DFT results

PBEsol predicts that Cs2NiIClBr2 (Pm) has a formation energy from the elements of -1.27 eV atom⁻¹.
r2SCAN gives Hg4CdSe2Te3 (R3m) a cell volume per atom of 33.0 A^3/atom.
rVV10 gives C$_{5}$H$_{14}$ClN$_{3}$ (P2$_{1}$/c) (at a pressure of 4 GPa) a cell volume per atom of 7.2 A^3/atom. Measurements on C5H14ClN3 (P21/c) at ambient pressure find a volume of 8.96 Å³/atom (143 K, diffraction).
optPBE-vdW gives AgBi$_{3}$As$_{2}$Te$_{2}$ (P$\bar{4}$m2) a cell volume per atom of 38.1 A^3/atom.
WC predicts that Fe$_{6}$AlSn (P4/mmm) has a density of states within about 0.2 eV of the Fermi energy of 0.837 states/eV per atom, a spin polarisation near the Fermi level of -36.17 %, a largest single-site spin moment (m$_{max}$) of 2.538 μ_B, a MCA energy (positive for easy-axis anisotropy) of -0.023 meV atom⁻¹, a K$_{MCA}$ (> 0 for an easy axis) of -0.304 MJ/m³ and an orbital magnetic moment of the most magnetic element of 0.067 μ_B.
MACE-MPA-0 (machine-learned potential) predicts that Pt4Cu3AgSb8 (P-3m1) has a bulk modulus B of 85 GPa.
HSE06 predicts that Ta2W3Ni (C2) (at 8 GPa) has a density of states within about 0.2 eV of the Fermi energy of 0.716 states/eV per atom.
r2SCAN predicts that LaHg$_{2}$Zn (Fm$\bar{3}$m) (remark: doubtful) has a density of states within about 0.2 eV of the Fermi energy of 0.360 states/eV per atom and a mean Fermi velocity ⟨v$_{F}$⟩ of 9.951 10⁵ m/s.
SevenNet-l3i5 (machine-learned potential) gives Sr$_{2}$LaTaO$_{6}$ (R$\bar{3}$) a softest optical mode frequency at q = 0 (negative if unstable) of 67.56 1/cm.
DD-r2SCANH gives Pb$_{2}$HfZrO$_{6}$ (P4/mmm) a computed bandgap of 3.83 eV.
LDA predicts that NbPt (P4/nmm) (remark: doubtful: it includes the strain energy of another functional's geometry) has a formation energy from the elements of -0.51 eV atom⁻¹.
HSE06 predicts that LiNbN$_{2}$ (R$\bar{3}$m) has a cell volume per atom of 12.3 A^3/atom.